Computed values

Q: What does r2SCAN give for columbite-(Fe) (ferrous niobate)?
A: The shear modulus is 63 GPa and the Young's modulus E is 167 GPa.

Q: What does a Pourbaix diagram (r2SCAN, with tabulated energies of ions and oxides) give for cubic Laves phase CaNi$_{2}$ (pH: 14)?
A: The thermodynamic driving force for aqueous decomposition at pH 14 and a potential of 0 V is 1.38 eV atom⁻¹, the proportion of atoms other than O and H forming aqueous or gaseous species at 0 V and pH 14 is 33 % and the volume of oxygen-bearing solid decomposition products relative to the original volume at 0 V and pH 14 is 0.0.

Q: What does DD-r2SCANH with spin-orbit coupling give for Cu2Ga2Te3S [C2]?
A: The DD-r²SCANH direct–fundamental gap difference E$_{g}$,dir − E$_{g}$ is 0.00 eV.

Task: estimate the r2SCAN result for a (11$\bar{2}$0)-oriented trigonal Ti$_{3}$NbAl$_{2}$ surface [P$\bar{3}$m1, #164] (remark: on (11−20), with the saddle 0.45 eV below the gas).
Answer: r2SCAN activation energy for NH$_{3}$ dissociation from the gas phase 0.00 eV

Q: What does r2SCAN+rVV10 give for orthorhombic Zr$_{3}$CuO [Cmcm, #63]?
A: The K$_{0}$ is 154 GPa.

Task: estimate the HSE06 result for pyroxene CaCoGe$_{2}$O$_{6}$.
Answer: heat of formation -2.0 eV atom⁻¹

Q: What does DD-RSH-CAM with spin-orbit coupling give for hexagonal Rb$_{6}$CdO$_{4}$ [P6$_{3}$mc, #186]?
A: The calculated DD-RSH-CAM minimum direct gap minus fundamental gap is 0.06 eV.

Task: estimate the r2SCAN result for O$_{i}$ in hexagonal Ti$_{2}$SiC [P6$_{3}$/mmc, #194].
Answer: single-atom oxygen binding energy in the host 2.93 eV, partial atomic volume of a single added O atom 5.9 Å³ and change in total magnetic moment of the cell on adding one O atom 0.00 μ_B

Q: What does HSE06 give for rhombohedral SrTi(BO$_{3}$)$_{2}$ [R$\bar{3}$, #148]?
A: The calculated smallest direct band-gap energy E$_{g}$,dir is 5.01 eV, the calculated E$_{gap}$ with SO coupling is 4.88 eV, the ρ is 3.73 g/cm^3 and the E$_{compound}$ − E$_{competing}$ phases is 6 meV atom⁻¹.

Task: estimate the r2SCAN result for trigonal Sc$_{3}$PtCu$_{2}$ [P$\bar{3}$m1, #164].
Answer: V/N 17 Å^3/atom

Q: What does r2SCAN give for monoclinic ordered Sr$_{0.75}$Ca$_{0.25}$TiO$_{3}$ [Pm, #6]?
A: The shear modulus is 83 GPa and the Young's modulus E is 211 GPa.

Q: What does PBEsol give for the (210) surface plane of tetragonal V$_{5}$Si$_{3}$ (pentavanadium trisilicide) [I4/mcm, #140]?
A: The specific surface energy is 2.9 J/m2.

Q: What does a learned potential, on slabs that it relaxed and DFT didn't give for nitratine (NaNO3) [R-3c]?
A: The area-weighted surface energy of the Wulff shape (MLIP-relaxed slabs, no DFT relaxation) is 0.26 J/m2, the area fraction of the dominant facet family in the Wulff shape (MLIP-relaxed slabs, no DFT relaxation) is 82 %, the Wulff shape flatness (MLIP-relaxed slabs, no DFT relaxation) is 1.41, the equilibrium crystal shape (ECS) elongation from MLFF-relaxed slabs without DFT relaxation is 1 and the Wulff shape sphericity (MLIP-relaxed slabs, no DFT relaxation) is 0.855.

Q: What does r2SCAN give for trigonal Sc$_{35}$IrSb$_{18}$P$_{18}$ [P3m1, #156]?
A: The V/N is 22 Å^3/atom.

Task: estimate the PBEsol result for a (30$\bar{3}$1)-oriented hexagonal Y$_{3}$In surface [P6$_{3}$/mmc, #194].
Answer: specific surface energy 1.1 J/m2

Q: What does r2SCAN+rVV10 give for orthorhombic Ba$_{5}$As$_{2}$O$_{2}$ [Ima2, #46]?
A: The K$_{0}$ is 43 GPa.

Task: estimate the r2SCAN result for rhombohedral PdCu$_{3}$ [R$\bar{3}$m, #166].
Answer: shear modulus 61 GPa and Young's modulus E 163 GPa

Q: What does r2SCAN give for TbPd5Ga2 [I4/mmm]?
A: The shear modulus is 58 GPa and the Young's modulus E is 154 GPa.

Task: estimate the r2SCAN result for orthorhombic Ba$_{4}$Nb$_{14}$O$_{23}$ [Cmmm, #65] (remark: −1.04 eV on another face).
Answer: r²SCAN ΔE$_{ads}$(H) -0.76 eV

Task: estimate the PBE0 result for cubic Ca$_{7}$MgF$_{16}$ [Fm$\bar{3}$m, #225].
Answer: calculated electronic band gap 9.8 eV

Task: estimate the a fit to the RPA's screening (on r2SCAN's bands) result for rhombohedral Sr$_{3}$(AsO$_{4}$)$_{2}$ (tristrontium diarsenate) [R$\bar{3}$m, #166].
Answer: range-separation parameter of the model dielectric function 1.43 Å⁻¹

Task: estimate the r2SCAN result for rhombohedral Zn$_{4}$Al [R$\bar{3}$m, #166].
Answer: total magnetic moment per atom 0.0 μB/atom

Task: estimate the r2SCAN result for a (001)-oriented orthorhombic ScZr$_{2}$Sn surface [Cmcm, #63].
Answer: specific surface energy 1.4 J/m2

Task: estimate the r2SCAN+rVV10 result for monoclinic LiCuSe$_{2}$ [P2$_{1}$/c, #14].
Answer: V/N 19 Å^3/atom